At the PBE level, trirutile-type magnesium tantalate shows a volume of 11.7 Å³/atom. As measured, it has a volume of 11.38 Å³/atom (diffraction).
According to PBE, hexagonal Ag2O in P-3m1 (+1% uniaxial strain along [11-20]) has a volume of 14.8 Å³/atom. Measurements on unstrained Ag2O (Pn-3m) find a volume of 17.50 Å³/atom (diffraction).
At the MACE-MPA-0 (machine-learned potential) level, Mo2N in I41/amd (-2% biaxial strain in the (001) plane) shows a volume of 12.0 Å³/atom. Measurements on unstrained Mo2N (I41/amd) find a volume of 11.76 Å³/atom (diffraction).
At the PET-OMat-S (machine-learned potential) level, Pt6GeSi2 in P-6, hexagonal (+2% uniaxial deformation along [0001]) shows a volume of 15.3 Å³/atom.
According to PBEsol, SrTiNi2Bi2 in R3m, rhombohedral has a volume of 22.0 Å³/atom.
According to PET-OMat-S (machine-learned potential), Fe7Pt8Ni in Cmmm, orthorhombic (pressure: 8 GPa) has a volume of 12.8 Å³/atom.
According to revPBE, TaTiN2 in P4/mmm, tetragonal (+1.6% (001) biaxial strain) has a volume of 10.6 Å³/atom.
According to PBE+D3(BJ), RuRhBr6 in P-31m, trigonal has a volume of 26.7 Å³/atom.